DFT results

* Mg2Zn2SeTe3 [Fmm2], -0.5% uniaxial strain along [100]: DFT-PBEsol strain energy 0.138 meV atom⁻¹, applied uniaxial stress (σ > 0 for tension) -0.256 GPa
* AlB3N3P [Pmm2]: DFT-r2SCAN (remark: doubtful) hole effective mass (harmonic mean over directions) 0.440 m_e
* MoN [P63/mmc], (0001)-plane biaxial strain: +1%: MACE-MPA-0 (machine-learned potential) cell volume per atom 10 Å^3/atom [measured: unstrained MoN (P63mc): volume = 10.01 Å³/atom (diffraction)]
* Bi3SbTe6, two-dimensional crystal, uniaxial strain of -1.2% parallel to the shortest primitive vector: HSE06@PBE calculated band gap 1.3 eV
* Bi2Te2Se, sheet, +2% biaxial strain in its plane: HSE06@PBE (remark: doubtful) VBM depth below vacuum 6.3 eV
* ordered W0.5Mo0.5SeTe [P3m1]: PBE+D3(BJ) cell volume per atom 22 Å^3/atom
* AgCsP2S6 [Imm2]: PET-OMat-S+D3(BJ) (machine-learned potential) (remark: doubtful: it relaxed to a cell whose proportions differ from the given one's by over 8%; without LO-TO splitting) maximum zone-center phonon frequency (no LO-TO splitting) 615 cm^-1
* ordered W0.5Mo0.5S2, two-dimensional crystal, both in-plane lattice constants changed by +0.75%: DFT-HSE06 calculated minimum vertical band gap 2.143 eV